| compound | symmetry | system | observed | functional | remark | volume [Å³/atom] |
|---|---|---|---|---|---|---|
| Hf₄AgHgN₂ | P-3m1, No. 164 | (2+2) SL | - | HSE | - | 16.4 |
| ZnHgAs₂P₂ | R3m, No. 160 | (2+2) SL | - | MACE-MPA-0 (machine-learned potential) | doubtful: it relaxed to a cell whose proportions differ from the given one's by over 8% | 23.3 |
| lime (CaO) | - | - | volume = 13.94 Å³/atom (298 K, diffraction) | r²SCAN | - | 13.9 |
| HgCu₂SbS₄ | I-42m, No. 121 | - | - | WC | - | 21.6 |
| HfIn₃ | I4/mmm, No. 139 | - | - | GGA-PBEsol | - | 21.4 |
| In₂Au₄BiSb | Amm2, No. 38 | (2+2) SL | - | BEEF-vdW | - | 24.1 |
| Hf₃Ti₃Te₄Se₂ | R32, No. 155 | (1+1) SL | - | r²SCAN | - | 21.0 |
| HfAuIn | F-43m | - | - | DFT-LDA | - | 21.1 |
| Pt₅Ru | Cmmm, No. 65 | - | - | r²SCAN | - | 15.0 |
| FeNi₂W | P4/mmm, No. 123 | - | - | PET-OMat-S (machine-learned potential) | - | 11.8 |
| YZn₂AlGa | P4/nmm, No. 129 | (1+1) SL | - | GGA-PBEsol | - | 17.7 |
| AgScS₂ | I-42d, No. 122 | - | - | GGA-PBEsol | - | 23.2 |